r2SCAN+rVV10 run on Sr2PtAs2 (Cmc2_1), temperature: 300 finished: κ_L along c at room temperature (r2SCAN-BTE) = 1.78 W/m-K
r2SCAN+rVV10 run on ScSiTe3 (R-3), temperature: 300 finished: κ_L along c at room temperature (r2SCAN-BTE) = 1.18 W/m-K
r2SCAN+rVV10 run on ZrW2O8 (zirconium tungstate) (C2/c), temperature: 300 finished: κ_L along c at room temperature (r2SCAN-BTE) = 10.24 W/m-K [experimental value: ZrW2O8 (P213): thermal conductivity = 0.8 W/(m K) (298 K)]
r2SCAN run on ZnGa2GeN4 (Pmn2_1), temperature: 300, grain: 20 finished: κ_L along c at room temperature (r2SCAN-BTE) = 95.43 W/m-K
r2SCAN run on HfSiO4 (hafnium silicate) (I4_1/amd), temperature: 300 finished: κ_L along c at room temperature (r2SCAN-BTE) = 22.19 W/m-K [experimental value: thermal conductivity = 11 W/(m K) (polycrystal, 295 K)]
r2SCAN run on Rb8AuIn11 (R-3c), temperature: 300 finished: κ_L along c at room temperature (r2SCAN-BTE) = 0.20 W/m-K
r2SCAN run on AuAlO2 (R-3m), temperature: 300 finished: κ_L along c at room temperature (r2SCAN-BTE) = 35.30 W/m-K
r2SCAN run on YScSe3 (Pnma), temperature: 300 finished: κ_L along c at room temperature (r2SCAN-BTE) = 1.55 W/m-K
r2SCAN run on Mg2HgCdS4 (Pmm2), temperature: 300 finished: κ_L along c at room temperature (r2SCAN-BTE) = 1.62 W/m-K
r2SCAN run on Be2SiO4 (I-42d), temperature: 300 finished: κ_L along c at room temperature (r2SCAN-BTE) = 84.61 W/m-K
r2SCAN run on RbLaSiO4 (P2_12_12_1), temperature: 300 finished: κ_L along c at room temperature (r2SCAN-BTE) = 1.85 W/m-K
r2SCAN run on half-Heusler HfIrSb (F-43m), temperature: 300 finished: κ_L along c at room temperature (r2SCAN-BTE) = 21.92 W/m-K
r2SCAN run on Cu2SiTe3 (Pnnm), temperature: 300 finished: κ_L along c at room temperature (r2SCAN-BTE) = 2.06 W/m-K
r2SCAN run on Cs8AuIn8Ga3 (R-3c), temperature: 300 finished: κ_L along c at room temperature (r2SCAN-BTE) = 0.22 W/m-K
r2SCAN run on KLiSi2 (I4_1/acd), temperature: 300 finished: κ_L along c at room temperature (r2SCAN-BTE) = 0.86 W/m-K
r2SCAN+rVV10 run on K4Sn2Sb2BrCl (R3m), temperature: 300 finished: κ_L along c at room temperature (r2SCAN-BTE) = 0.85 W/m-K
r2SCAN run on wurtzite GeSi (P63mc), temperature: 300 finished: κ_L along c at room temperature (r2SCAN-BTE) = 98.48 W/m-K, r2SCAN isotope effect P = (κ_pure − κ_nat)/κ_nat on the lattice thermal conductivity at room temperature = 42.0 %
r2SCAN run on CaLu2O4 (Fd-3m), temperature: 300 finished: κ_L along c at room temperature (r2SCAN-BTE) = 14.75 W/m-K
r2SCAN+rVV10 run on DySi3O (R-3m), temperature: 300 finished: κ_L along c at room temperature (r2SCAN-BTE) = 4.53 W/m-K
r2SCAN run on YRuBeB (Pna2_1), temperature: 300 finished: κ_L along c at room temperature (r2SCAN-BTE) = 20.01 W/m-K
r2SCAN run on BeGeN2 (I-42d), temperature: 300 finished: κ_L along c at room temperature (r2SCAN-BTE) = 88.31 W/m-K
r2SCAN run on TaNiGa (F-43m), temperature: 300 finished: κ_L along c at room temperature (r2SCAN-BTE) = 27.50 W/m-K
r2SCAN+rVV10 run on ScSbTe3 (R3m), temperature: 300 finished: κ_L along c at room temperature (r2SCAN-BTE) = 1.21 W/m-K
r2SCAN run on GaAl4As5 (R3m), temperature: 300 finished: κ_L along c at room temperature (r2SCAN-BTE) = 28.10 W/m-K